Simulation summary

1. TeO₃ (tellurium(VI) oxide) [R-3c, No. 167]: r²SCAN+rVV10 atomic volume 11.3 Å³/atom [lab value: volume = 11.27 Å³/atom (diffraction)]
2. Sr₁₂Al₁₄O₃₃ (S12A7) [I-4, No. 82]: PBE0 magnetic moment 0.00 μB/atom
3. α-mercury(I) molybdate: r²SCAN+D4 lattice thermal conductivity along the a axis at 300 K from the Boltzmann transport equation with r2SCAN 2.10 W/(m·K), κph(300 K) parallel to b from the Peierls–Boltzmann equation at the r²SCAN level 0.87 W/(m·K), lattice contribution to the c-axis thermal conductivity at 300 K from Boltzmann transport theory at the r2SCAN level 2.25 W/(m·K), 4-phonon to total scattering rate ratio for heat-carrying modes (phonon BTE, r2SCAN, 300 K) 19.7 %, thermal-conductivity-weighted median phonon mean free path at 300 K from r2SCAN BTE calculations 21.8 nm, mean κ_lat at 300 K with no phonon–isotope scattering (r2SCAN phonon BTE) 2.06 W/(m·K)
4. BaY₂F₈ (BYF) [C2/m, No. 12]: r²SCAN0 theoretical minimum direct band gap 10.87 eV, calculated density 5.10 g cm⁻³, E_compound − E_competing phases -6 meV/atom [lab value: density = 5 g/cm³]
5. SrGe(PO₄)₂(11-2) surface [C2/m, No. 12]: r²SCAN specific surface energy 0.69 J m⁻²
6. In₄S₃ [Pnnm, No. 58], temperature: 300, bands: hse06, carriers: holes, doping: 19: phonons at Γ and the response to a field (r²SCAN+rVV10) static permittivity entered in the AMSET transport calculation 24.9, effective PO phonon energy ħω_PO 20 meV
7. La₂In₃Sn₃ [P4mm, No. 99]: r²SCAN B0 51 GPa
8. TiCo3Ga2 [P-3m1]: r²SCAN B0 176 GPa
9. Fe₃Ge₂ [P-6m2, No. 187]: r²SCAN maximum on-site magnetic moment 2.72 μ_B, magnetization 1.19 T, absolute spin polarisation at the Fermi level 34 %, energetic preference for ferromagnetism over the lowest-lying alternative ordering 46 meV per magnetic atom [lab value: Fe1.5Ge (alloy, Ni2In type, P63/mmc): saturation moment per atom = 0.84 μB]
10. Cu₂Te₃(113) surface [C2/m, No. 12]: r²SCAN+rVV10 electron work function 4.97 eV
11. Sr₂TeBr₂ [P-3m1, No. 164]: HSE theoretical minimum direct band gap 4.09 eV
12. CdPt3O6 [Cmmm]: r²SCAN+U theoretical VBM–CBM gap 0.43 eV
13. La4Sn2Sb [I-42d]: r²SCAN (remark: the magnetic order is undecided) maximum on-site magnetic moment 0.08 μ_B, magnetization 0.04 T, absolute spin polarisation at the Fermi level 29 %, energetic preference for ferromagnetism over the lowest-lying alternative ordering 1 meV per magnetic atom
14. Ni₂O₃ (dinickel trioxide) [R-3c, No. 167]: r²SCAN second-highest principal plasma energy divided by the highest 1, solar absorptance of a flat surface 53 %, visible light transmittance of a film 10 nm thick 41 %, plasmonic figure of merit −ε′/ε″ at 633 nm 0.00, reflectance at 633 nm 32 %, polarization contrast in reflectance at 633 nm 2 points
15. BiGa2Te4 [P4/nnc]: G0W0 with spin-orbit coupling theoretical VBM–CBM gap 1.42 eV
16. BiSc3Te2 [R-3m], (10-11) surface: r²SCAN+rVV10 specific surface energy 0.97 J m⁻²